compound; symmetry; system; theory; remark; result; experiment
tetragonal ordered In0.5Al0.5P; P-4m2, no. 115; (001) in-plane biaxial strain of -0.5%; PBEsol; -; "lattice constant a 3.990 Å; lattice constant c 5.693 Å; density 3.733 g/cm³; mean distance to the nearest neighbour 2.417 Å; shortest distance from Al to its first shell of neighbours 2.381 Å; longest distance from Al to its first shell of neighbours 2.381 Å"; -
BaSr2Sn3O9; P4/mmm; -3% biaxial strain in the (001) plane; PBE; -; electron effective mass 0.20 m_e; -
HfTi2SiO8; Pmmm; at 7.5 GPa; PBE; -; hole mass (harmonic mean over directions) 2.170 m_e; -
LiLa2FeO6; R-3; +1.2% biaxial strain in the (0001) plane; PBEsol; -; volume 11 Å³/atom; -
L10 AlTi; -; -; PBE; -; "density of states within about 0.2 eV of the Fermi level 0.875 states/eV per atom; mean Fermi velocity 3.772 10⁵ m/s"; -
cubic GaCo3N; Pm-3m, no. 221; keeping the Cr3GaN lattice; PET-OMat-S (machine-learned potential); -; "longitudinal speed of sound in a polycrystal 5.586 km/s; transverse speed of sound in a polycrystal 3.100 km/s; elastic Debye temperature 459.4 K"; -
monoclinic YLa3O6; Cm, no. 8; (001) in-plane biaxial strain of -1%; PET-OMat-S (machine-learned potential); -; "energy relative to the unstrained cell 2.259 meV/atom; mean in-plane stress, positive in tension -2.295 GPa"; -
H2CdO2; Cm; -; PBE; -; computed band gap 1.7 eV; H2CdO2 (P-3m1): band gap = 4.45 eV (nanostructure, 40 nm, optical absorption)
wurtzite MgSe; P63mc; -; PBEsol; -; volume 26 Å³/atom; -
α-GeTe; -; (11-20) in-plane biaxial strain of +0.8%; HSE06@PBE; -; computed smallest direct gap 0.829 eV; -
rhombohedral HfLi2TeO6; R3, no. 146; -; LDA; doubtful; hole mass (harmonic mean over directions) 2.334 m_e; -
trigonal Co2RuMnSi2; P-3m1, no. 164; -; PBE; -; computed band gap 0.0 eV; -
2H delafossite InCuO2; -; (0001) in-plane biaxial strain of +3.6%; PBE; -; volume 15 Å³/atom; unstrained InCuO2 (R-3m): volume = 13.60 Å³/atom (diffraction)
monoclinic MgSr2B2O6; C2/m, no. 12; -; HSE06+D3(BJ); -; computed band gap 6.6 eV; optical gap = 7.21 eV (single crystal, UV cut-off edge in transmission)
orthorhombic TaSbO5; Amm2, no. 38; -; PBE; -; computed band gap 1.0 eV; -
trigonal ordered Ga0.5Al0.5N; P3m1, no. 156; ordered P3m1 structure with 50% unlike-atom pairs; PBE; doubtful: it includes the strain energy of another functional's geometry; energy relative to the P3m1 order with 33% unlike pairs 0.012 meV/atom; -
tetragonal TiPbO3; P4mm, no. 99; under an applied pressure of 4 GPa; PBE0; -; computed band gap 3.5 eV; -
tetragonal Ti2VGeSi5; I4mm, no. 107; -; PBE; -; volume 14 Å³/atom; -
MgAg2; Cmcm; at 4 GPa; PBE+D3(BJ); -; density of states within about 0.2 eV of the Fermi level 0.312 states/eV per atom; -
SnTi3S8; -; 2D slab; r2SCAN; -; ionization potential 6.3 eV; -
A15 AlV3; -; -; PBEsol; -; formation energy -0.1 eV/atom; -
InAlO3; P63/mmc; -; GW (G0W0@PBE); -; computed smallest direct gap 4.130 eV; -
hexagonal HfB2; -; -; PET-MAD-S 1.6 (machine-learned potential); -; volume 10 Å³/atom; volume = 9.90 Å³/atom (diffraction)
monoclinic GeSi2; Cm, no. 8; uniaxially strained by -1% along [100]; PET-MAD-S 1.6 (machine-learned potential); -; "energy relative to the unstrained cell 0.923 meV/atom; uniaxial stress, positive in tension -1.381 GPa"; -